Simulation summary

When a freestanding sheet of alpha-magnesium dichloride (4L) is calculated with HSE06+D3, the ionization potential is 9.09 eV.
When a (100)-oriented monoclinic YAgS$_2$ surface (P2/m) (19.4 Å thick) is calculated with LDA, the ionization potential is 5.29 eV.
We ran r2SCAN on a (010)-oriented orthorhombic ordered Cd$_{0.2}$Hg$_{0.8}$Te surface (Imm2) (11.5 Å thick) and found that its mean distance to the nearest neighbour is 2.798 Å, its distance between the film's outermost nuclei is 9.705 Å and its shortest distance between two atoms is 2.777 Å.
We ran PBEsol on the point defect V$_{Sb}^{×}$ in hexagonal Au$_2$Ga$_2$Sb (P6$_3$/mmc) (pure-element reservoirs, 30-atom supercell) and found that its formation energy is 0.88 eV.
We ran r2SCAN on cubic Mg$_4$Nb$_4$FeRu$_3$Ni$_4$ (P$\bar{4}$3m) and found that its density of states within about 0.4 eV of the Fermi level is 0.727 states/eV per atom and its energy of mixing from MgNbRuNi and MgNbFeNi in the F-43m structure is 2.824 meV/atom.
We ran HSE12+SOC on cubic MgYAuAg (F$\bar{4}$3m) and found that its calculated band gap is 0.00 eV.
We ran r2SCAN on a (110)-oriented cubic TiVFeCo surface (F$\bar{4}$3m) (4.1 Å thick) (remark: doubtful) and found that its density of states within about 0.2 eV of the Fermi level is 0.711 states/eV per atom, its spin polarisation near the Fermi level is -8.38 % and its largest spin moment on one atom is 2.164 μB.
We ran r2SCAN+rVV10 on the point defect W$_{Mo}^{×}$ (site 1 of 2) in orthorhombic WMoSe$_3$Te (Pmm2) (pure-element reservoirs, 24-atom supercell) and found that its formation energy is 0.41 eV.
We ran PBEsol on rhombohedral LiSnAs (R$\bar{3}$m) and found that its formation energy is -0.38 eV/atom.
When the point defect V$_{I}^{×}$ in monoclinic Sr$_2$PtI (P2$_1$/m) (32 atoms per supercell) is calculated with r2SCAN+D3(BJ), the density of states within about 0.4 eV of the Fermi level is 0.428 states/eV per atom.
We ran HISS on a (11$\bar{2}$0)-oriented rhombohedral MgLa$_2$HfO$_6$ surface (R$\bar{3}$) (8.6 Å thick) and found that its ionization potential is 7.17 eV.
We ran BLYP on a (001)-oriented tetragonal LaRh$_4$Sn$_6$ surface (I$\bar{4}$2m) (4.8 Å thick) and found that its work function is 3.90 eV.
When monoclinic VPd$_6$Au$_2$ (C2/m) is calculated with LDA, the density of states within about 0.4 eV of the Fermi level is 0.969 states/eV per atom, the spin polarisation near the Fermi level is 22.13 % and the largest spin moment on one atom is 0.811 μB.
We ran HSE06 on a (110)-oriented tetragonal Co$_3$Ga$_2$Al surface (P4/mmm) (4.0 Å thick) and found that its magnetic moment is 0.84 μB/atom.
When tetragonal TaRh$_2$Ni (I4/mmm) is calculated with LDA (VWN), the density of states within about 0.2 eV of the Fermi level is 1.021 states/eV per atom and the mean Fermi velocity is 3.101 10⁵ m/s.
When a neutral F vacancy (next to 1 Ag, 1 Bi and 1 Sr) in SrAg2BiF8 (P-1) (36-atom cell, from the pure elements) is calculated with PBEsol, the formation energy is 1.91 eV.
When the point defect N$_{i}^{×}$ in hexagonal Mg$_{14}$MnGa (P$\bar{6}$m2) (48 atoms per supercell) is calculated with r2SCAN (remark: doubtful), the net spin moment of the cell is 12.27 μB.
In the lab, Lu4Rh7Ge6 (Im-3m) shows a = 8.244 Å (diffraction). When cubic Lu$_4$Rh$_7$Ge$_6$ (Im$\bar{3}$m) is calculated with r2SCAN, the lattice constant a is 8.258 Å.
We ran BEEF-vdW on the point defect V$_{Co}^{×}$ (next to 8 Co and 4 Pd) in tetragonal Co$_3$Pd (P4/mmm) (32 atoms per supercell) and found that its density of states within about 0.4 eV of the Fermi level is 1.147 states/eV per atom, its spin polarisation near the Fermi level is -72.62 %, its net spin moment of the cell is 42.37 μB and its largest spin moment on one atom is 1.837 μB.
We ran r2SCAN+rVV10 on the point defect Pb$_{Si}$ (site 1 of 3) in tetragonal Y$_2$PtNi$_3$Si$_4$ (P$\bar{4}$m2) (sublattice concentration 1/16) and found that its density of states within about 0.4 eV of the Fermi level is 0.453 states/eV per atom.
We ran BEEF-vdW on AuCu2GaTe4 (Amm2) and found that its density of states within about 0.4 eV of the Fermi level is 0.455 states/eV per atom.
We ran LDA on a sheet of CrGaSe3 (Cmc21) (1 layer) and found that its ionization potential is 5.66 eV.
We ran M08-HX on the point defect Zn$_{Al}$ (site 1 of 2) in orthorhombic ScInAl$_2$N$_4$ (Pmm2) (sublattice concentration 1/8) and found that its calculated gap between filled and empty levels is 0.000 eV.
When tetragonal ordered W$_{0.5}$Mo$_{2.5}$Al (P$\bar{4}$m2) is calculated with PBEsol, the density of states within about 0.4 eV of the Fermi level is 0.430 states/eV per atom.